Simulation summary

crystal & space group & case & theory & remark & result & measured \\
\hline
CoNi2Al8 & P-1, #2 & - & MACE-MPA-0 (machine-learned potential) & - & B0 99 GPa & - \\
In2Ga2Al2SbN5 & C2, #5 & - & GGA-PBEsol & - & V/N 14.6 Å^3/atom & - \\
InB6Sb7 & R3 & - & SevenNet-0+D3(BJ) (machine-learned potential) & - & lowest zone-center optical phonon frequency (negative if imaginary) 60.66 cm⁻¹ & - \\
C6H4BBrO2 & C2/c, #15 & (001) plane strained biaxially by -1.5% & HSE06+D3 & - & V/N 11.9 Å^3/atom & unstrained C6H4BBrO2 (C2/c): volume = 12.09 Å³/atom (120 K, diffraction) \\
Zr5WZn2 & I4/mmm & -3% biaxial strain in the (110) plane & r2SCAN+SOC & - & V/N 19.4 Å^3/atom & - \\
MoVPt2S8 & P2 & - & GGA-PBEsol & - & electronic density of states near the Fermi level (within about 0.4 eV) 0.361 states/eV per atom; spin polarization near EF -16.33 %; maximum spin magnetic moment on a single atom 0.800 μ_B & - \\
PdAu2Zn2 & R-3m & - & PET-OMat-S (machine-learned potential) & without LO-TO splitting & highest Γ-point phonon frequency 173 cm⁻¹ & - \\
Al2B4N3As3 & Amm2, #38 & - & HSE06+D3(BJ) & - & theoretical band gap 0.93 eV & - \\